Crystal  Space group  System  Method  Remark  Volume [Å³/atom]  measured
magnesium methanide (Mg₂C)  Fm-3m  -  TM  -  13.2  -
cadmium carbodiimide (CdCN₂)  R-3m  -  PET-MAD-S 1.6 (machine-learned potential)  -  13.2  volume 13.10 Å³/atom (diffraction)
Ce1 La1 Pt8  P4/mmm  SL with (m, n) = (1, 1)  HSE  -  18.6  -
Cu3 Ni3 Ti4  Cmmm  SL with (m, n) = (1, 1)  GGA-PBEsol  -  12.9  -
Cu1 Hg2 La1  Cmcm  -  GGA-PBEsol  -  22.6  -
dimagnesium tricarbide (Mg₂C₃)  C2/m  -  LAK  -  10.9  -
K2 Na2 Po1 Te1  P4mm  SL with (m, n) = (1, 1)  PBEsol+D3  -  34.4  -
Au1 Pd1  Pm-3m  SL with (m, n) = (1, 1)  GGA-PBEsol  -  16.0  -
hcp yttrium  P6₃/mmc  -  r²SCAN  -  33.5  volume 33.01 Å³/atom (diffraction)
Lu1 Y1  P-3m1  SL with (m, n) = (2, 2)  GGA-PBEsol  -  29.4  -
Cu1 Mg1 P2 Y1  P3m1  -  PET-OMAD-S (machine-learned potential)  -  18.4  -
Cu6SiGe  P21/m  2 + 2 superlattice  PET-MAD-S 1.6 (machine-learned potential)  -  11.9  -
Mg2 S1 Se1  Pmc2₁  SL with (m, n) = (1, 1)  HSE  -  24.4  -
Ga1 In1 P2  P3m1  SL with (m, n) = (3, 3)  GGA-PBEsol  -  22.7  -
Au1 Cs1 Se2  P4/mbm  -  MACE-MPA-0 (machine-learned potential)  -  35.1  -
Nb1 Ta1 Tl2 Zn4  P4/mmm  SL with (m, n) = (1, 1)  GGA-PBEsol  -  16.8  -
Al1 In1 N1 Ti2  P2/c  SL with (m, n) = (2, 2)  r²SCAN  -  15.4  -
Ni1 Pd2 Pt1 Si2  P-4m2  SL with (m, n) = (1, 1)  N12  -  13.5  -
Ge1 Hf1 Ti1  P4/nmm  -  GGA-PBEsol  -  17.2  -
Ru1 Ta2 V1  P4/mmm  -  PET-OMat-S (machine-learned potential)  -  15.8  -
wolframite-type manganese(II) molybdate  P2/c  -  SevenNet-0 (machine-learned potential)  not the ground state  12.0  MnMoO4 (C2/m): volume 14.23 Å³/atom (diffraction)
Ca1 Na2 Sb2 Sr1  P-4m2  SL with (m, n) = (3, 3)  GGA-PBEsol  -  34.3  -
Au6 Ba1 Ca1 Ga2  P4mm  SL with (m, n) = (1, 1)  GGA-PBEsol  -  22.1  -
NiMoAs2  P63/mmc  -  GGA-PBEsol  -  14.9  -